Compound, Space group, System, experiment, Theory, Remark, Result
AgZn2AlO4, I-42m, -, -, r2SCAN, -, formation energy per atom -1.8 eV atom⁻¹
ordered In₀.₂Ga₀.₂Al₀.₆P, R3m, -, -, PBEsol, without LO-TO splitting, maximum zone-center phonon frequency (no LO-TO splitting) 460 1/cm
RuAl₅, P6̄2m, -, -, PBEsol, -, C33 251.4 GPa; C44 55.44 GPa; polarization-averaged intraband plasma energy 4.039 eV; intraband plasma frequency ω_p (E ∥ ab) 3.980 eV; Drude plasma frequency for light polarized along c 4.153 eV; direction-averaged ρλ 16.78 10⁻¹⁶ Ω m²
N3SO2F, Cc, at 1 GPa, -, r²SCAN+D3(BJ), without LO-TO splitting, maximum zone-center phonon frequency (no LO-TO splitting) 2286 1/cm
Mg5Se4Te, R3m, -, -, HSE06, -, m_e* 0.21 m_e
CaBi₂S₃O, Cm, -, -, r2SCAN, -, formation energy per atom -1.2 eV atom⁻¹
Ca₃GaO, Pm3̄m, -, -, LDA, -, electronic density of states near the Fermi level (within about 0.2 eV) 0.803 states/eV per atom
CaCuF₄, P2₁/c, -, -, WC, -, maximum site-projected spin moment 0.721 Bohr magnetons
Mg₂AlSi, Amm2, -, -, r²SCAN-L, -, formation energy per atom 0.0 eV atom⁻¹
KCdI₂Br, P4/mmm, -, -, PET-MAD-S 1.6 (machine-learned potential), -, C44 9.11 GPa; Poisson's ratio (Voigt–Reuss–Hill average) 0.296; longitudinal sound velocity v_l (polycrystalline) 3.000 km s⁻¹; S-wave velocity of the polycrystalline material 1.614 km s⁻¹; Debye temperature derived from elastic moduli 159.0 K
HfSiSe, P4/nmm, -, -, r²SCAN+rVV10, -, formation energy per atom -1.1 eV atom⁻¹
ZrNbV₄, F4̄3m, constrained to the TaNbV₄ lattice, -, vdW-DF3-opt2, -, electronic density of states near the Fermi level (within about 0.2 eV) 1.566 states/eV per atom
Mg₆CuAl, Amm2, -, -, PET-OMAD-S (machine-learned potential), -, formation energy per atom 0.0 eV atom⁻¹
TiNH, F4̄3m, sheared by +1.5% between the [001] and [110] axes, -, HSE06, -, computed E_gap 1.2 eV
Ta₄Cr₃, P6/mmm, -, -, PBEsol+DMFT, -, computed E_gap 0.0 eV
ordered Cs₀.₂Rb₀.₈I₀.₈Cl₀.₂, Immm, -, -, HSE06, -, formation energy per atom -1.8 eV atom⁻¹
ordered P₂Se₀.₅Te₂.₅, C2/m, -, -, HSE06, -, V/N 26 Å³/atom
ordered Cs₂PtSTe₀.₅Se₀.₅, Cm, at p = 6 GPa, -, DD-PBE0, -, computed lowest direct bandgap 2.364 eV
Ir₂ZnGe, Fm3̄m, constrained to the Ni₂ZnGe lattice, -, HSEsol, -, electronic density of states near the Fermi level (within about 0.2 eV) 0.186 states/eV per atom; average Fermi velocity 5.961 10⁵ m/s
KGaF₃, P1̄, -, -, PBEsol, -, m_e* 0.93 m_e
AuLi2PSe4, I-42m, -, -, HSEsol, -, computed E_gap 1.8 eV
NbRh2, Cmmm, -, -, LDA, doubtful: it includes the strain energy of another functional's geometry, formation energy per atom -0.5 eV atom⁻¹
RbTlInNbTe4, I222, on the lattice of CsTlInNbTe4, -, PBEsol, -, lowest zone-center optical phonon frequency (negative if imaginary) 17.97 1/cm
ordered BaZr₀.₅Ti₀.₅N₂, P4mm, "biaxial ε_∥ = -1.2%, (001) plane", -, MACE-MPA-0 (machine-learned potential), -, lowest zone-center optical phonon frequency (negative if imaginary) 75.90 1/cm
YScC, P2/m, +0.8% uniaxial strain along [010], -, AM05, -, V/N 20 Å³/atom
VW₂CN₂, Amm2, -, -, r2SCAN, -, mass density 13.01 g/cm^3; average nearest-neighbor distance ⟨d_NN⟩ 2.142 Å; unit-cell edge length a 2.786 Å; b lattice parameter 2.856 Å; length of lattice vector c 14.71 Å; mean bond length between the V site and its 6 nearest neighbours 2.140 Å
PbSi₇C₂Ge₆, Imm2, "ε_[001] = -0.8%, uniaxial", -, HSE06, -, computed E_gap 0.0 eV
rock-salt BaTe, Fm-3m, -, volume 42.62 Å³/atom (diffraction), r2SCAN, -, V/N 44 Å³/atom
Cd₃PbS₃Te, P3m1, -, -, PET-OMAD-S (machine-learned potential), without LO-TO splitting, maximum zone-center phonon frequency (no LO-TO splitting) 282 1/cm
ordered Hg₀.₂Cd₀.₈Se₀.₈Te₀.₂, Imm2, -, -, HSE06, -, V/N 30 Å³/atom
SnHgS2, R3m, -, -, LDA, -, computed lowest direct bandgap 0.666 eV
Ta₂WCo, Fm3̄m, constrained to the Ta₂WRu lattice, -, PBEsol, without LO-TO splitting, maximum zone-center phonon frequency (no LO-TO splitting) 189 1/cm